DFT results

| formula | symmetry | case | experimental value | method | theoretical smallest direct gap [eV] |
|---|---|---|---|---|---|
| In6SbAs2P3 | P31m | - | - | HSE | 0.571 |
| In<sub>2</sub>Al<sub>2</sub>S<sub>5</sub>O(100) | C2 | 18.1 Å slab | - | HSE06@PBE | 1.828 |
| ordered CdS<sub>0.6</sub>Se<sub>0.2</sub>Te<sub>0.2</sub> | R3m | - | - | HSE | 0.701 |
| zinc-blende ZnS | F-43m | (110) surface, 17.1 Å film | bulk ZnS (β, F-43m): band gap = 3.6 eV (0 K) | HSE06@PBE | 3.529 |
| ordered CdS<sub>0.8</sub>Se<sub>0.2</sub>(11-20) | R3m | 6.2 Å slab | - | AM05 | 1.948 |
| ordered Ge<sub>0.5</sub>Si<sub>0.5</sub>O<sub>2</sub>(010) | Pc | 5.1 Å slab | - | PBE+D3 | 4.076 |
| GaAs(110) | - | 10.1 Å slab | bulk GaAs (F-43m): band gap = 1.43 eV (bulk) | WC | 1.047 |
| α-MgH<sub>2</sub>(100) | - | 11.3 Å slab | - | r2SCAN+D3(BJ) | 4.153 |
| ZnP<sub>2</sub> | - | (001) surface slab, ≈14-Å-thick layer | - | GGA-PBEsol | 1.736 |
| ordered Hf<sub>0.5</sub>Zr<sub>0.5</sub>O<sub>2</sub>(001) | P2<sub>1</sub>/c | 10.7 Å slab | - | HSE03 | 4.850 |
| wurtzite ZnSe | P6<sub>3</sub>mc | - | band gap = 2.8 eV (wurtzite, 0 K, direct) | LDA | 1.255 |
| wurtzite MgTe(11-20) | - | 11.4 Å slab | bulk MgTe (β, wurtzite, P63mc): band gap = 3.49 eV (direct) | PBE0@PBE | 4.110 |
| ordered Sn<sub>0.5</sub>Si<sub>0.5</sub>O<sub>2</sub>(110) | C222<sub>1</sub> | 15.8 Å slab | - | PBE0@PBE | 5.219 |
| Al<sub>2</sub>Si<sub>2</sub>O<sub>7</sub> | - | (001) surface slab, thickness ≈ 9 Å, indices referred to the ordered cell, In substituted for the outermost Al | - | GGA-PBEsol | 2.091 |
| CdTeMoO<sub>6</sub> | P-42<sub>1</sub>m | free-standing 2D crystal, 2 layers thick | bulk CdTeMoO6 (tetragonal, P-421m): band gap = 3.59 eV | HSE06@PBE | 4.725 |
| CuPt-ordered InAlP2 | R3m | (11-20) surface, 4.0 Å film | Al0.5In0.5P (alloy, F-43m): smallest direct gap = 2.69 eV (film, 5 K) | GGA-PBE | 2.152 |